Crystal & Space group & System & Theory & Atomic volume [Å^3/atom] & experimental value \\
\hline
AlRbF$_{4}$ & No. 123 & - & DFT-r2SCAN & 13.9 & volume = 14.07 Å³/atom (diffraction) \\
zinc-blende AlP & F-43m & - & DFT-PBE & 20.9 & - \\
Al$_{3}$PtCoNi & No. 99 & - & PET-OMat-S (machine-learned potential) & 12.8 & - \\
Co$_{2}$Cu$_{2}$N & No. 123 & - & PET-OMat-S (machine-learned potential) & 10.9 & - \\
Sn$_{6}$C$_{5}$Ge & No. 156 & at 4.5 GPa & PET-OMat-S (machine-learned potential) & 17.4 & - \\
AlB2-type CrB$_{2}$ & No. 191 & - & PET-OMat-S (machine-learned potential) & 7.6 & volume = 7.82 Å³/atom (diffraction) \\
GeZnSSe & No. 187 & at 6 GPa & DFT (LDA) & 21.1 & - \\
SiGe7 & I-42m & - & MACE-MPA-0 (machine-learned potential) & 22.9 & - \\
PtNa$_{2}$I$_{6}$ & No. 225 & - & DFT-PBE & 39.3 & - \\
Al$_{2}$Sc$_{5}$P$_{7}$ & No. 12 & - & SevenNet-l3i5 (machine-learned potential) & 18.1 & - \\
1T-PdTe$_{2}$ & - & -2% isotropic strain within the (0001) plane & MACE-MPA-0 (machine-learned potential) & 25.0 & unstrained PdTe2 (P-3m1): volume = 23.90 Å³/atom (113 K, diffraction) \\
beta′-ZnAg & - & - & optB88-vdW & 16.4 & volume = 15.72 Å³/atom (diffraction) \\
PHF$_{2}$ & No. 19 & at 6 GPa & rev-vdW-DF2 & 10.1 & - \\
NbCd3 & Pm-3m & - & PET-OMat-S (machine-learned potential) & 20.1 & volume = 18.72 Å³/atom (diffraction) \\
CrN & No. 194 & - & SevenNet-l3i5 (machine-learned potential) & 8.0 & CrN (Fm-3m): volume = 8.92 Å³/atom (diffraction) \\
Tm₂NiAl₆Si₄ & R3̄m, no. 166 & - & DFT-PBE & 18.7 & - \\